Simulation summary

## Nb2MoNi [No. 225]
PET-OMat-S (machine-learned potential) results
volume: 15.9 Å³/atom

## hafnia [No. 31], +2.25% shear strain between [100] and [010]
HSE06 results
calculated smallest direct gap: 5.811 eV
energy relative to the unstrained cell: 1.618 meV/atom
shear stress: 2.061 GPa
experiment: unstrained HfO2 (monoclinic, P21/c): smallest direct gap 5.61 eV (powder, 300 K, diffuse reflectance)

## MnBiO3 [Pm-3m]
RPA@r2SCAN results
energy of formation: -1.49 eV/atom

## MnCoZrSi2 [No. 119]
PBEsol results
elastic constant C44: 101.6 GPa
Poisson's ratio (Hill average): 0.338
longitudinal speed of sound in a polycrystal: 6.580 km/s
transverse speed of sound in a polycrystal: 3.256 km/s
elastic Debye temperature: 456.0 K

## Co2Pt2Cu3 [No. 107]
r2SCAN+rVV10 results
density of states within about 0.2 eV of the Fermi level: 0.535 states/eV per atom
spin polarisation near the Fermi level: -42.72 %
largest spin moment on one atom: 2.181 μB

## Ni2PdAgIn2 [Amm2]
r2SCAN results
density of states within about 0.2 eV of the Fermi level: 0.470 states/eV per atom

## Sr2SH2 [No. 139]
r2SCAN results
onset of strong absorption (10 per μm): 3.984 eV
reflectance at 589 nm: 14.00 %
refractive index at 589 nm: 2.195
extinction coefficient at 589 nm: 0.000
refractive index at 193 nm: 2.374
extinction coefficient at 193 nm: 1.744

## AgAuBr4 [No. 12]
PBEsol+D3(BJ) results
calculated band gap: 0.17 eV

## CsKTeSe [No. 156]
LDA results
calculated band gap: 0.36 eV

## K2NbBr2I4 [No. 139]
PBEsol+DMFT results
largest lasting moment of a d shell in the paramagnet: 0.990 μB
largest instantaneous moment of a d shell: 1.729 μB

## PtTeSe [No. 164]
r2SCAN+rVV10 results
lattice constant a: 3.901 Å
lattice constant c: 21.00 Å
density: 9.641 g/cm³
mean distance to the nearest neighbour: 2.610 Å

## V7Ru [I4/mmm]
PBEsol results
elastic constant C33: 344.4 GPa
elastic constant C44: 42.01 GPa
Poisson's ratio (Hill average): 0.373
longitudinal speed of sound in a polycrystal: 6.392 km/s
transverse speed of sound in a polycrystal: 2.873 km/s
elastic Debye temperature: 411.5 K

## Co2Cu5Ni5 [No. 12], on the lattice of Co2Pt5Ni5
HSE06 results
density of states within about 0.4 eV of the Fermi level: 0.254 states/eV per atom
spin polarisation near the Fermi level: -9.82 %
largest spin moment on one atom: 2.371 μB

## Zr8FeCoZn2 [No. 139]
PET-OMat-S (machine-learned potential) results
lowest optical phonon at the zone centre (negative if imaginary): 59.84 cm⁻¹

## NaCu2AsSe4 [No. 111]
PET-OMAD-S (machine-learned potential) results
energy of formation: -0.16 eV/atom

## Ruddlesden–Popper K3Cd2F7 [No. 139]
PET-MAD-S 1.6 (machine-learned potential) results
volume: 17.5 Å³/atom

## Mg4ZnSeTe4 [No. 8]
r2SCAN results
bulk modulus: 42 GPa

## strontium hexafluorogermanate [No. 166]
SOGGA results
bulk modulus: 64 GPa

## SrIrPdO6 [No. 149]
PBEsol results
net moment: 0.32 μB/atom

## TaPt6Ga [No. 65]
PBEsol results
energy of formation: -0.60 eV/atom

## CoPt12Ni3 [No. 123]
PBEsol results
energy of formation: -0.07 eV/atom

## V4InAlC2 [P-6m2], at 3 GPa
SOGGA results
density of states within about 0.2 eV of the Fermi level: 0.575 states/eV per atom

## NbAlMo6 [P4/mmm], +1.5% biaxial strain in the (001) plane
PBEsol results
density of states within about 0.2 eV of the Fermi level: 0.893 states/eV per atom
energy relative to the unstrained cell: 7.729 meV/atom
mean in-plane stress, positive in tension: 5.347 GPa

## IrPtCo6Si4 [No. 6]
r2SCAN results
net moment: 0.39 μB/atom

## FePt3Ni8 [No. 10], -1.5% biaxial strain in the (100) plane
EAM (force field) results
energy relative to the unstrained cell: 4.060 meV/atom
mean in-plane stress, positive in tension: -3.862 GPa

## K3RhO4 [I4/mmm]
MACE-MPA-0 (machine-learned potential) results
shear modulus (Hill average): 16.08 GPa
Young's modulus (Hill average): 41.88 GPa
elastic constant C11: 84.33 GPa
elastic constant C12: 43.11 GPa
elastic constant C13: 13.85 GPa
elastic constant C33: 41.11 GPa

## CdMnGe [No. 129], on the lattice of CdMnSi
r2SCAN+rVV10 results
density of states within about 0.4 eV of the Fermi level: 0.507 states/eV per atom

## InAl3P2SbAs [Cm], +2% biaxial strain in the (100) plane, other dimensions held
PBEsol results
hole mass (harmonic mean over directions): 0.208 m_e
energy relative to the unstrained cell: 9.295 meV/atom
mean in-plane stress, positive in tension: 3.082 GPa

## AuAsSe [No. 11]
MS0 results
density of states within about 0.2 eV of the Fermi level: 0.427 states/eV per atom

## Cs2TeCl4Br2 [I4/mmm]
PBEsol results
energy of formation: -1.34 eV/atom

## Al2PAs [No. 166]
PBEsol results
energy of formation: -0.21 eV/atom

## Mg4Pb [No. 164]
MACE-MPA-0 (machine-learned potential) results
bulk modulus: 37 GPa